- YNiSn (P31m, trigonal), aluminum-on-tin substitution (Al$_\text{Sn}$), site fraction 1/9: r2SCAN+rVV10+SOC (remark: doubtful: it includes the strain energy of another functional's geometry) energy of substitution 0.40 eV
- VWMo$_{2}$Si$_{8}$ (Cmm2, orthorhombic): PBEsol+DMFT long-time d-shell moment in the paramagnet (maximum over sites) 0.253 Bohr magnetons, largest unscreened (instantaneous) d-shell local moment 1.803 Bohr magnetons, mass enhancement m*/m 1.151
- Ti2NbWCu2 (P4mm): hybrid DFT (HSE06) calculated energy gap 0.00 eV
- Ti$_{4}$PbSn (Amm2, orthorhombic): DFT (r2SCAN) mean atomic volume 18.6 Å3/atom
- RuPt$_{14}$Pd (P4/mmm, tetragonal), neutral ruthenium on the platinum site (Ru$_\text{Pt}$) (site 2 of 5), supercell size: 32 atoms, reference: pure elements: DFT (r2SCAN) formation energy 0.43 eV
- Hg$_{3}$Zn$_{3}$S$_{4}$Se$_{2}$ (Pmm2, orthorhombic), neutral hydrogen interstitial (H$_\text{i}$), supercell size: 24 atoms, reference: pure elements: DFT (PBEsol) formation energy 1.27 eV
- MnFe$_{2}$Ga (Immm, orthorhombic), (010)-oriented surface, t$_{film}$ = 6.0 Å: DFT (PBEsol) surface energy γ 2.35 J/m^2
- W$_{2}$Se$_{3}$Te (P2/m, monoclinic), ultrathin sheet, 2-layer-thick film: HSE06+D3(BJ) calculated lowest direct bandgap 1.795 eV, harmonic mean of the directional hole effective masses 0.893 mₑ
- Ga$_{4}$AlAsSb$_{4}$ (Cm, monoclinic), (010)-oriented surface, t$_{film}$ = 4.3 Å: hybrid DFT (HSE06) surface energy γ 0.44 J/m^2
- Fe$_{2}$Pt$_{3}$Ni (P4/mmm, tetragonal): PET-OMat-S (machine-learned potential) lowest ω$_{opt}$(Γ) (< 0 if imaginary) 62.97 cm⁻¹
- In$_{2}$Ga$_{5}$Sb$_{7}$ (Cm, monoclinic), tellurium-on-antimony substitution (Te$_\text{Sb}$) (site 1 of 7), doped with 7.14% tellurium: DFT (r2SCAN) calculated occupied-unoccupied gap 0.000 eV
- HfZr$_{3}$NbN$_{5}$ (Imm2, orthorhombic), (010)-oriented surface, t$_{film}$ = 4.5 Å: DFT (PBEsol) workfunction 2.87 eV
- InAlN$_{2}$ (R3m, rhombohedral), arsenic-on-nitrogen substitution (As$_\text{N}$) (next to 1 Al and 3 In), site fraction 1/16: r2SCAN+D3(BJ)-ATM energy of substitution 4.07 eV
- NiZnAs (P4/nmm, tetragonal), (001)-oriented surface, t$_{film}$ = 5.5 Å: DFT (LDA) (remark: doubtful) workfunction 4.90 eV
- Zr$_{12}$In$_{3}$Ga (P4/mmm, tetragonal), neutral indium on the zirconium site (In$_\text{Zr}$) (site 2 of 5), supercell size: 32 atoms, reference: pure elements: r2SCAN+SOC (remark: doubtful: it includes the strain energy of another functional's geometry) formation energy -0.43 eV
- tungsten(VI) oxide (P4/nmm, tetragonal): DFT (LDA) bulk modulus K 211 GPa; vs experiment: WO3 (P21/c): bulk modulus = 27 GPa
- Y$_{2}$Zr$_{2}$N$_{3}$ (C2/m, monoclinic): hybrid DFT (HSE06) (remark: doubtful: it includes the strain energy of another functional's geometry) formation energy -1.59 eV per atom
- Mn$_{3}$Pt (Pm-3m, cubic): hybrid DFT (HSE06) calculated energy gap 0.00 eV; vs experiment: Mn3Pt (cubic L1_2, Pm-3m): band gap = 0 eV (metallic, no gap)
- MgZn$_{2}$S$_{2}$Se (Cm, monoclinic), neutral missing magnesium atom (V$_\text{Mg}$), 36-atom host supercell: DFT (PBEsol) (remark: doubtful: the moment doesn't fit the electron count, so bands are partly filled on this k-mesh) calculated maximum gap around the Fermi energy 2.032 eV, calculated occupied-unoccupied gap 0.000 eV
- TiMnS$_{4}$ (P2/m, monoclinic), ultrathin sheet, 2-layer-thick film: HSE12s (remark: doubtful: this k-mesh is coarse for a metal) workfunction 6.08 eV
- D019 WIr$_{3}$, cadmium-on-tungsten substitution (Cd$_\text{W}$), site fraction 1/6: N12 (remark: doubtful: it includes the strain energy of another functional's geometry) energy of substitution 1.61 eV
- Sb$_{4}$SiSe$_{7}$S (R3m, rhombohedral): DFT (r2SCAN) harmonic mean of the directional hole effective masses 0.577 mₑ, median optical excitation energy 3.401 eV, excess enthalpy over a mechanical mixture of F-43m Sb$_{4}$SiSe$_{8}$ and F-43m Sb$_{4}$SiS$_{8}$ -5.182 meV/atom
- tetragonal Ru$_{2}$Ge$_{3}$: DFT (r2SCAN) unit-cell edge length a 5.740 angstrom, c 9.275 angstrom, ρ 9.131 g cm⁻³, ⟨d$_{NN}$⟩ 2.413 angstrom, average distance from Ge to its 2 nearest neighbors 2.427 angstrom; vs experiment: a = 5.67, c = 9.184 Å (diffraction); Ru2Ge3 (orthorhombic Ru2Ge3 type, Pbcn): density = 9.23 g/cm³ (X-ray density)
- MnFe$_{2}$ZnN (P4/mmm, tetragonal), cobalt-on-iron substitution (Co$_\text{Fe}$), site fraction 1/12: DFT (PBEsol) unit-cell edge length a 3.712 angstrom, c 3.698 angstrom, ⟨d⟩ from the doped site to its 2 NNs 1.859 angstrom, relative change in volume per atom 0.052 %
- ErPd2In (Fm-3m): DFT (PBEsol) magnetization M 0.66 μ_B/atom
- BeHgS$_{2}$ (R3m, rhombohedral): MACE-MPA-0 (machine-learned potential) (remark: without LO-TO splitting) highest Γ-point phonon frequency 558 cm⁻¹
- Pt$_{2}$Ni (I4/mmm, tetragonal): hybrid DFT (HSE06) DOS near E$_{F}$ (about ±0.2 eV) 0.355 states/eV per atom, spin polarization near E$_{F}$ -19.93 %, largest local magnetic moment (spin contribution) 1.325 Bohr magnetons
- NaMgIrH$_{6}$ (F-43m, cubic), neutral missing hydrogen atom (V$_\text{H}$), 36-atom host supercell: mTASK net spin magnetization integrated over the cell 1 Bohr magnetons, largest local magnetic moment (spin contribution) 0.382 Bohr magnetons
- neptunium diarsenide (P4/nmm, tetragonal), neutral missing neptunium atom (V$_\text{Np}$), 24-atom host supercell: AM05 DOS near E$_{F}$ (about ±0.4 eV) 1.869 states/eV per atom, spin polarization near E$_{F}$ 67.95 %, largest local magnetic moment (spin contribution) 2.833 Bohr magnetons
- SnGe11 (Pm), Sb substituting for Ge (site 1 of 11), 1 in 44: HSE12s (remark: doubtful) DOS near E$_{F}$ (about ±0.4 eV) 0.108 states/eV per atom
- rubidium hexaiodopalladate (I4/m, tetragonal), (101)-oriented surface, t$_{film}$ = 12.7 Å: hybrid DFT (HSE06) calculated lowest direct bandgap 1.126 eV
- cesium tetrafluoroarsenate(III) (C2, monoclinic), (100)-oriented surface, t$_{film}$ = 15.2 Å: DFT (r2SCAN) VBM depth below vacuum 7.09 eV